## orthorhombic Zr₃Se [Cmcm]
HSE06 results
DOS within ~0.2 eV of EF: 0.369 states/eV per atom

## monoclinic Ge₂TeSe₆ [C2/m], +1.6% (010) biaxial strain
HSE06 results
theoretical band gap: 0.00 eV

## rhombohedral SrGeF [R-3m]
r2SCAN results
E_f: -2.38 eV atom⁻¹

## rhombohedral GaPt₂PdSc₄ [R-3m], +1.5% strain along [0001], no Poisson relaxation
HSE06 results
theoretical band gap: 0.00 eV

## orthorhombic Ag₃BrI₂ [Imm2]
HSE06 results
electron effective mass: 0.22 m0

## YW4Cu3O12 [Im-3]
SevenNet-l3i5 (machine-learned potential) results
volume per atom: 11.7 Å3/atom

## monoclinic SnMo₂Se₆ [Cm], -2.4% (001) biaxial strain
TM results
DOS within ~0.2 eV of EF: 0.316 states/eV per atom

## Li2CdGeSe2Te2 [Fmm2]
PBEsol results
theoretical smallest valence-to-conduction band gap at the same k-point: 0.491 eV

## trigonal Sc₄SrPbO₈ [P-31m]
SCAN+rVV10 results
volume per atom: 16.4 Å3/atom

## NbMoF6 [R-3], on the lattice of VMoF6
r2SCAN results
magnetic moment per atom: 0.12 Bohr magnetons per atom

## NbSnSe4, sheet, +2% biaxial strain in its plane
r2SCAN+SOC results
workfunction: 5.62 eV

## tetragonal Al₄PtSi [P4/mmm]
HSE06 results
theoretical band gap: 0.00 eV

## tetragonal ScS₄ [P4/mcc]
r2SCAN results
ρ_calc: 2.844 g/cc
average nearest-neighbor distance: 2.179 Å
lattice parameter along the a axis: 5.438 Å
lattice parameter c: 6.838 Å
average S-site bond length (7 nearest neighbors): 2.782 Å

## orthorhombic Cu₃AsS₄ [Pmc2₁]
r2SCAN results
E_f: -0.23 eV atom⁻¹
observed: Cu3AsS4 (Pmn21): formation enthalpy -172.2 kJ/mol (powder, 298 K, EMF)

## trigonal CdPb₂Cl₆ [P-31m]
rev-vdW-DF2 results
hole conductivity effective mass (directional harmonic mean): 1.001 m0

## trigonal TiSc₂As₃ [P-3m1]
PBEsol+DMFT results
maximum long-time d-shell magnetic moment in the paramagnetic phase: 0.198 μ_B
largest instantaneous d-shell magnetic moment: 1.554 μ_B
ratio of the quasiparticle effective mass to the band mass: 1.208